Simulation summary

compound  space group  system  functional  calculated band gap [eV]  experiment
Bi4Y3InO12  P1  -  DFT-PBEsol  3.0  -
Sc3Ag2Ga4 (110)  C2/m, no. 12  11.8 Å film  HISS  0.0  -
Ta8Pt (100)  I4/mmm, no. 139  19.2 Å film  HSE12s  0.0  -
Ga4NP3 (11-20)  P3m1, no. 156  9.2 Å film  DFT-HSE06  1.9  -
alpha-MgCl2  -  2D slab, 2 layers  rev-vdW-DF2  5.7  bulk MgCl2 (R-3m): band gap 7.5 eV (estimated from Cl K X-ray emission and absorption spectra)
LaLu2NbO7  Cmcm, no. 63  -  CAM-B3LYP  7.7  -
Ru3RhAl4 (100)  I4/mmm, no. 139  10.5 Å film  HISS  0.0  -
Rb2O  -  (10-10) film, about 14 Å thick, with Cs for the outermost Rb  DFT-r2SCAN  0.4  -
rutile VO2 (100)  P42/mnm, no. 136  9.1 Å film  DFT-PBEsol  0.0  bulk VO2 (P21/c): band gap 0.7 eV (300 K)
Sn2NiF6  P-3  (10-10) surface, 15.2 Å film  DFT-HSE06  4.4  -
Mg2Au3Bi  P4/mmm  (101) surface, 6.3 Å film  DFT-PBEsol  0.0  -
Zn3S2Se (10-10)  P31m, no. 157  5.8 Å film  DFT-r2SCAN  3.1  -
Tl2SeCl2Br4 (101)  I4/m, no. 87  17.4 Å film  DFT-PBEsol  1.9  -
RbSr2TaO5  Immm  (100) surface, 8.0 Å film  HSE12s  3.7  -
AuAg6In2  C2/m, no. 12  -  DFT-HSE06  0.0  -
ordered Mg0.8Zn0.2In (100)  P-1, no. 2  10.1 Å film  DFT-r2SCAN  0.0  -
RuCo2PtAl4  -  (11-20) film, about 8 Å thick ({110} on the underlying cubic axes), with Ga for the outermost Al  DFT-HSE06  0.0  -
Fe4Ge  -  (110)-oriented film, about 9 Å thick  DFT-HSE06  0.0  -
NbW2Mo  F-43m, no. 216  -  TASK  0.0  -
KClF6 (11-20)  R-3, no. 148  11.2 Å film  DFT-r2SCAN  3.3  -
CoCl3  C2/m, no. 12  2D slab, 1 layer  DFT-HSE06  3.5  -
Au2BrI  P42cm  sheet, 4 layers  r2SCAN+D3(BJ)  0.6  -
LaYSc2Pt4  P4/mmm, no. 123  -  vdW-DF2  0.0  -
TiTaGe (001)  I4/mmm, no. 139  7.1 Å film  r2SCAN+SOC  0.0  -
MgNi2P2 (100)  I4/mmm, no. 139  9.6 Å film  DFT-r2SCAN  0.0  -
WIr2Ga (110)  P4/mmm, no. 123  10.0 Å film  HSEsol+SOC  0.0  -
CoSn (10-10)  P63/mmc, no. 194  6.7 Å film  DFT-r2SCAN  0.0  bulk CoSn (P6/mmm): band gap 0 eV (metallic, no gap)
KAg2VO4 (100)  I-42m, no. 121  8.7 Å film  HISS  3.3  -
FeIr5  Cm, no. 8  -  DFT (LDA)  0.0  -
Hf3SSe5  Cm, no. 8  -  evGW0@r2SCAN  1.3  -
Ag3Al4 (11-20)  R-3m, no. 166  7.4 Å film  TASK  0.0  -
Co3PdNi2  P-6m2, no. 187  -  DFT-HSE06  0.0  -